A neutral Ni-on-Sb antisite (4-fold site) in La2PdNi4Sb3 (P-4m2) (30-atom cell, from the pure elements) was studied in PBEsol, where its formation energy equals 2.62 eV.
A (11-20) slab of In4NP3 (about 10 Å thick, with As for the outermost P) was studied in LDA, where its E_vac − E_CBM equals 4.62 eV.
Within MS0, Ta_V in orthorhombic tungsten titanium vanadium oxide (WTiV2O8) (Cmmm) (1 in 4) is found to have a density of states within about 0.4 eV of the Fermi energy of 0.221 states/eV per atom, a near-EF spin polarization of 57.03 %, a net μ_spin per cell of 6 μ_B and a maximum atom-resolved spin moment of 1.973 μ_B.
The (11-20) surface of trigonal cesium rubidium sodium arsenide (Cs3RbNa2As2) (P3m1) (8.1 Å film) was studied in HSE06, where its E_vac − E_CBM equals 2.03 eV.
Within SG4, monoclinic Sr3Mg2Zn7 intermetallic (C2/m) is found to have a density of states within about 0.4 eV of the Fermi energy of 0.516 states/eV per atom.
orthorhombic Ba2CaO12PbTi4 (Fmm2) was studied in HSE06, where its average volume per atom equals 12.5 Å³ per atom.
Within MACE-MPA-0 (machine-learned potential), cubic Zr4Au4AlGa3 intermetallic (P-43m) is found to have an average volume per atom of 21.0 Å³ per atom.
Within HSE06, the neutral vanadium self-interstitial in trigonal strontium hafnium vanadium oxide (SrHfV2O8) (P-3m1) (36-atom cell) is found to have a computed energy of the lowest unoccupied state relative to the highest occupied state of 2.163 eV, a net μ_spin per cell of 5 μ_B and a maximum atom-resolved spin moment of 1.900 μ_B.
Neutral V_F in cubic cesium rubidium iron fluoride (Cs2RbFeF6) (Fm-3m) (30-atom cell, from the pure elements) was studied in PBEsol, where its formation energy equals 4.10 eV.
monoclinic rubidium cadmium zinc sulfide (Rb2CdZn2S4) (C2/m) was studied in r2SCAN, where its computed direct band gap equals 2.458 eV.
The (010) surface of YTaN2O (Pmc21) (18.4 Å film) was studied in HSE06, where its ionization potential (IP) equals 5.72 eV.
The (10-11) surface of rhombohedral Pt3Zn2 intermetallic (R-3m) (9.7 Å film) was studied in HSE06 (remark: doubtful: it includes the strain energy of another functional's geometry), where its surface energy γ equals 1.70 J/m^2.
Ag_Zn (next to 2 Cu, 4 Ir and 6 Zn) in tetragonal Ir2CuZn5 intermetallic (I4/mmm) (1 in 20) was studied in r2SCAN, where its density of states within about 0.4 eV of the Fermi energy equals 0.315 states/eV per atom.
Ga2Al4As5Sb (Cm) was studied in HSE06, where its computed widest gap in the density of states around EF equals 1.620 eV and its computed energy of the lowest unoccupied state relative to the highest occupied state equals 1.620 eV.
Sr_Na in orthorhombic Na2UO4 (sodium monouranate) (Pbam) (1 in 8) was studied in HSE06 (remark: doubtful: it includes the strain energy of another functional's geometry), where its substitutional energy equals -1.54 eV.
Within r2SCAN+rVV10, neutral Mo_Nb (site 1 of 2) in orthorhombic TaNb3Mo4 intermetallic (Pmmm) (32-atom cell) is found to have a density of states within about 0.4 eV of the Fermi energy of 0.643 states/eV per atom.
Mn substituting for S (site 1 of 3) in ZrS3 (P21/m) (1 in 24) was studied in PBEsol+DMFT, where its long-time d-shell moment in the paramagnet (maximum over sites) equals 4.633 μ_B and its largest instantaneous d-shell moment m_inst equals 4.676 μ_B.
Within PBEsol, Ru_Zr in scheelite-type zirconium(IV) silicate (1 in 4) is found to have a net μ_spin per cell of 2 μ_B and a maximum atom-resolved spin moment of 1.182 μ_B.
Within optB88-vdW, the (010) surface of GeSe (Imm2) (15.8 Å film) is found to have an E_vac − E_CBM of 4.60 eV. In experiments on GeSe (Pnma), the electron affinity is 4.27 eV (ionisation energy less the band gap).
Within MACE-MPA-0 (machine-learned potential), the (111) surface of cubic Mn3Ir intermetallic (Pm-3m) (4.1 Å film) is found to have a surface energy γ of 1.95 J/m^2.
tetragonal In2S4Te (I4/m) was studied in PET-OMat-S (machine-learned potential), where its G_VRH equals 10.53 GPa, its VRH-averaged elastic modulus E equals 25.37 GPa, its C11 equals 38.16 GPa, its C12 equals -10.08 GPa, its C13 equals 4.66 GPa and its C33 equals 67.85 GPa.
A neutral Zr vacancy (site 1 of 2) in Zr6C5O (C2/m) (36-atom cell, from the pure elements) was studied in TM (remark: doubtful: it includes the strain energy of another functional's geometry), where its formation energy equals 7.45 eV.
Within MACE-MPA-0 (machine-learned potential), the (110) surface of HfMoSi4 (P4/mmm) (4.5 Å film) is found to have a surface energy γ of 1.61 J/m^2.
A two-dimensional crystal of trigonal indium tin chromium fluoride (InSnCrF6) (P3) (2 layers) was studied in r2SCAN+rVV10 (remark: doubtful), where its E_vac − E_CBM equals 6.83 eV.
Within r2SCAN, a sheet of InSbO3 (R-3) (2 layers) is found to have a computed band gap of 3.57 eV.
Br_Se (site 4 of 4) in hexagonal tantalum molybdenum selenide (TaMo3Se8) (P-6m2) (1 in 24) was studied in r2SCAN+rVV10 (remark: doubtful: it includes the strain energy of another functional's geometry), where its substitutional energy equals 0.97 eV.
The (110) surface of CaSc4Pd5 (P4/mmm) (9.4 Å film) was studied in r2SCAN+D3(BJ)-ATM, where its vacuum work function equals 3.41 eV.
Within r2SCAN, neutral Nb_Zr (site 3 of 3) in monoclinic zirconium niobium molybdenum carbide (Zr6NbMoC8) (C2/m) (48-atom cell) is found to have a density of states within about 0.4 eV of the Fermi energy of 0.240 states/eV per atom.
Within HSE06, rhombohedral molybdenum nitride (Mo3N2) (R-3m) is found to have a density of states within about 0.4 eV of the Fermi energy of 0.384 states/eV per atom.
tetragonal Hf2CuGa2 intermetallic (P4/mbm) was studied in PBEsol, where its bulk modulus B equals 137 GPa.
Within r2SCAN, tetragonal Hf2TaNi intermetallic (P4/mmm) is found to have a density of states within about 0.2 eV of the Fermi energy of 0.711 states/eV per atom and a mean magnitude of the group velocity on the Fermi surface of 3.172 10⁵ m/s.
monoclinic Co4Pd3Pt2Ni4 intermetallic (Cm) was studied in PBEsol, where its calculated density equals 12.30 g cm⁻³, its avg. NN distance rNN equals 2.487 Å, its lattice parameter a equals 13.21 Å, its b equals 3.648 Å, its lattice parameter c equals 9.336 Å and its β (conventional cell) equals 134.9 deg.